Computed values

crystal, space group, system, method, remark, result, experiment
Ca2 Nb1 O6 Sc1, P4/mmm, at p = 4.5 GPa, PBE, -, computed direct band gap 1.395 eV, -
Ba1 Si1, Cmcm, at p = 0.5 GPa, PBE, without LO-TO splitting, highest-frequency Γ mode without LO–TO splitting 326 1/cm, -
Fe1 Ni4 O8 Y1, F-43m, -, PBE, -, E_f -1.3 eV atom⁻¹, -
Pb3CGe2, Cm, -, vdW-DF-cx, -, atomic volume 28 Å³ per atom, -
HfTiN2Cl2, -, "sheet, on the lattice of HfZrN2Cl2", PBEsol, doubtful, E_vac − E_VBM 7.1 eV, -
Co1 Cu1 Ni1, P3m1, -, SevenNet-0 (machine-learned potential), -, atomic volume 11 Å³ per atom, -
G-phase Hf₆Co₇Al₁₆, -, -, PBE, -, magnetization M 0.0 Bohr magnetons per atom, -
Au1 Ga2, Fm-3m, -, r²SCAN, -, atomic volume 19 Å³ per atom, volume 18.57 Å³/atom (diffraction)
I3 K1 Sr1, P4/mbm, -, r²SCAN, -, E_f -1.9 eV atom⁻¹, -
Sn3GeO4, Cm, at 2 GPa, LDA, -, computed E_g 1.0 eV, -
Bi2 Ca1 Mg2, P-3m1, -4.5% [11-20] uniaxial strain, PBEsol, -, average Poisson strain 1.287 %, -
Y2MgSe4, P3m1, at 1.5 GPa, PBEsol, -, atomic volume 31 Å³ per atom, -